{"compound": "Cu2 Pd1 Sc8(110) surface", "space_group": "C2/m", "system": "8.9 Å film", "method": "hybrid DFT (HSE06)", "calculated band gap [eV]": 0.00}
{"compound": "stibnite Sb2S3", "space_group": "Pnma", "system": "Mo substituting for Sb (5-fold site), 1 in 16", "method": "PBEsol+DMFT", "largest lasting moment of a d shell in the paramagnet [μB]": 2.651, "largest instantaneous moment of a d shell [μB]": 2.919}
{"compound": "ZrF4 (zirconium(IV) fluoride)", "space_group": "Ccce", "experiment": "ZrF4 (P42/m): volume = 12.04 Å³/atom (293 K, diffraction)", "method": "r²SCAN+D3(BJ)", "volume [Å³/atom]": 12.2}
{"compound": "BaSrGa6Al2", "space_group": "P4mm", "method": "BEEF-vdW", "remark": "doubtful", "density of states within about 0.4 eV of the Fermi level [states/eV per atom]": 0.300}
{"compound": "Ba1 Ca1 Ga2 Si2", "space_group": "P63/mmc", "system": "neutral vacancy on the Ga sublattice, 36-atom cell, from the pure elements", "method": "r²SCAN-L", "remark": "doubtful: it includes the strain energy of another functional's geometry", "defect formation energy [eV]": 1.34}
{"compound": "Mo1 S3 Te1 V1", "space_group": "P-6m2", "method": "DFT (LDA)", "density of states within about 0.4 eV of the Fermi level [states/eV per atom]": 0.468, "spin polarisation near the Fermi level [%]": -9.21, "largest spin moment on one atom [μB]": 0.542}
{"compound": "B1 Ga1 N1 P1", "system": "Ge replacing Ga in a sheet, 1 in 8", "method": "DFT (PBEsol)", "substitution energy [eV]": 1.42}
{"compound": "Cr2 N5 Zr3", "space_group": "C2/m", "method": "DFT (PBEsol)", "longitudinal speed of sound in a polycrystal [km/s]": 7.954, "transverse speed of sound in a polycrystal [km/s]": 4.523, "elastic Debye temperature [K]": 684.0}